formula	symmetry	system	measured	method	remark	result
trigonal TiMo2NbS8	P3m1	+2% equibiaxial strain in (0001)	-	GFN1-xTB (tight binding)	-	calculated band gap 0.00 eV
orthorhombic Ta2NbAl9	Fmmm	+1.6% strain applied along the [001] axis	-	GGA-PBE	-	a-axis length 5.448 Å; unit-cell edge length b 8.569 Å; length of lattice vector c 16.63 Å; volumetric mass density 5.968 g cm⁻³; average nearest-neighbor distance 2.724 Å; shortest Ta–X distance (X in the first shell) 2.724 Å
rhombohedral Ba2NdSbO6	R-3	-2.4% strain applied along the [0001] axis	-	r2SCAN+D3(BJ)	4f moments left out	largest atomic spin magnetic moment 0.000 μ_B
C11b niobium disilicide	-	-	-	SevenNet-l3i5 (machine-learned potential)	-	lowest optical-branch frequency at the BZ center (negative for an imaginary mode) 297.1 cm^-1
Y3TaO7	C2221	-	volume 13.17 Å³/atom (diffraction)	PET-MAD-S 1.6 (machine-learned potential)	-	volume 13.3 Å³ per atom
orthorhombic HfTi3O8	Pmmm	+1.6% strain applied along the [010] axis	-	GGA-PBEsol	-	calculated band gap 1.80 eV
rhombohedral Ca2LaFeO6	R-3	-	-	PBE+U	-	magnetic moment 0.30 Bohr magnetons per atom
orthorhombic ScHf2NbO8	Cmm2	-	-	DFT-LDA	-	volumetric mass density 7.301 g cm⁻³; average nearest-neighbor distance 2.001 Å; a-axis length 6.680 Å; unit-cell edge length b 6.751 Å; length of lattice vector c 6.283 Å; ⟨dNN⟩ (Sc site, 6-fold coordination) 2.086 Å
antifluorite dimagnesium stannide	Fm-3m	pressure: 0.5 GPa	-	GGA-PBE	-	lowest optical-branch frequency at the BZ center (negative for an imaginary mode) 186.2 cm^-1
rhombohedral bismuth triselenide	R-3m	+1% equibiaxial strain in (0001)	-	PBE+D3(BJ)	-	energy difference ΔE with respect to the unstrained lattice 1.413 meV/atom; avg. in-plane stress (+ = tension) 0.801 GPa
rhombohedral Pb2Zn5S6Se	R3m	-	-	GGA-PBEsol	-	calculated smallest direct gap 1.038 eV
ZnSiCl6	R-3	-	-	r2SCAN+D3(BJ)	doubtful	direction-averaged hole mass mh (harmonic mean) 2.178 m_0
orthorhombic Zr3Sn3N8	Imm2	-	-	PET-MAD-S 1.6 (machine-learned potential)	-	volume 13.4 Å³ per atom
cubic CdZn3S4	P-43m	-	Cd0.25Zn0.75S (alloy, P63mc): band gap 3.2 eV (film, optical absorption)	PBE+D3	-	calculated band gap 1.80 eV
LiVF3	R-3	+0.5% biaxial strain in the (0001) plane	-	GGA-PBEsol	-	perpendicular strain ε⊥ along the (0001) normal -0.392 %
tetragonal RbLaSn2O6	P4/mmm	-	-	GGA-PBEsol	-	calculated smallest direct gap 1.749 eV